Calculated properties

monoclinic NiCo2S4 (C2/m, #12); DFT (PBE); density ρ: 5.111 g/cm3; mean distance to the closest neighbouring atom: 2.247 angstrom; a: 11.60 angstrom; unit-cell edge length b: 3.357 angstrom; lattice parameter c: 5.794 angstrom; ∠(a, c) of the conventional cell: 118.6 degrees
trigonal B2NP (P3m1, #156), P = 1.5 GPa; PBE+D3(BJ); electronic DOS in a window of about ±0.4 eV centered on the Fermi energy: 0.216 states/eV per atom
orthorhombic W2O3Se3 (Cmmm, #65); DFT (PBEsol); density ρ: 6.667 g/cm3; mean distance to the closest neighbouring atom: 2.111 angstrom; a: 8.729 angstrom; unit-cell edge length b: 9.849 angstrom; lattice parameter c: 3.781 angstrom; mean bond length between the Se site and its 2 nearest neighbours: 2.478 angstrom
monoclinic YScGaN3 (Cm, #8); DFT (PBEsol); volume per atom: 12 Å^3/atom
hexagonal MoWRu4Co2 (P-6m2, #187), biaxially strained by -1% in the (0001) plane; DFT (PBE); strain perpendicular to the (0001) plane: 0.695 %
orthorhombic MgFeO2 (Pmmm, #47), biaxially strained by +1% in the (001) plane; DFT (PBE); a: 3.001 angstrom; unit-cell edge length b: 3.126 angstrom; lattice parameter c: 4.248 angstrom; density ρ: 4.673 g/cm3; mean distance to the closest neighbouring atom: 2.124 angstrom; minimum first-shell distance around O: 2.124 angstrom
trigonal Ag5Pb2O6 (P-31m, #162), uniaxial [0001] strain of -2.4%; PET-OMat-S (machine-learned potential); total energy per atom referenced to zero strain: 3.262 meV atom⁻¹; uniaxial stress σ (positive in tension): -2.705 GPa
trigonal Al4Se3S (P3m1, #156); r²SCAN+D3(BJ) (remark: doubtful: it includes the strain energy of another functional's geometry); formation energy per atom: -0.9 eV atom⁻¹
FeVO4 (Cmmm); SevenNet-0 (machine-learned potential); volume per atom: 11 Å^3/atom; vs expt.: FeVO4 (Cmcm): volume 11.86 Å³/atom (diffraction)
trigonal Mn6SSe4Te (P3m1, #156), using the Zn6SSe4Te cell parameters; AM05; magnetic moment: 2.3 μB per atom
zabuyelite (Li2CO3), -2.25% biaxial (100) strain at constant perpendicular cell length; DFT (PBE); static ε_r: 5; vs expt.: unstrained Li2CO3 (C2/c): static permittivity 4.9 (291 K, at 0.2 MHz)
cubic KBiO3 (Pm-3m, #221), using the KNbO3 cell parameters; DFT (PBEsol); mean distance to the closest neighbouring atom: 2.158 angstrom; mean bond length between the Bi site and its 6 nearest neighbours: 1.993 angstrom
rhombohedral YAlO3 (R32, #155), +2.4% strain along the [1-100] axis, no transverse cell relaxation; HSE06 hybrid DFT; theoretical smallest valence-to-conduction band gap at the same k-point: 5.784 eV
PtPdTe4 (P21/c); rev-vdW-DF2; theoretical VBM–CBM gap: 0.0 eV
hexagonal SiGe (P-6m2, #187), biaxially strained by -0.8% in the (0001) plane; r2SCAN meta-GGA; strain perpendicular to the (0001) plane: 0.217 %
tetragonal Ba2ScTaO6 (P4/mmm, #123); SevenNet-0 (machine-learned potential); volume per atom: 14 Å^3/atom
MgCdCl4, freestanding sheet; PBE0; electron affinity: 2.7 eV
CdTe, P = 2 GPa; DFT-LDA; theoretical VBM–CBM gap: 0.9 eV; vs expt.: CdTe (zinc blende, F-43m) at ambient pressure: band gap 1.47 eV (298 K)
orthorhombic Fe3CoB4 (Imm2, #44); DFT (PBEsol); magnetic moment: 0.5 μB per atom
hexagonal GeO2 (P6_3/mmc, #194); HSE06@PBE; theoretical smallest valence-to-conduction band gap at the same k-point: 4.806 eV; vs expt.: GeO2 (rutile, P42/mnm): band gap 4.68 eV
monoclinic Mg5Hg (P2/m, #10); DFT (PBE); lowest optical phonon frequency at Γ (imaginary shown as negative): 31.91 cm-1
rhombohedral B6N5P (R3, #146), -3.6% biaxial (0001) strain at constant perpendicular cell length; HSE06@PBE; theoretical smallest valence-to-conduction band gap at the same k-point: 4.592 eV
rhombohedral SnSiGe2 (R3m, #160), biaxially strained by -1% in the (0001) plane; DFT (PBE); electronic DOS in a window of about ±0.2 eV centered on the Fermi energy: 0.061 states/eV per atom; total energy per atom referenced to zero strain: 2.211 meV atom⁻¹; mean in-plane stress σ_∥ (positive = tensile): -1.323 GPa
hexagonal HfZr (P-6m2, #187), biaxially strained by -1.5% in the (0001) plane; DFT (PBEsol); strain perpendicular to the (0001) plane: 1.175 %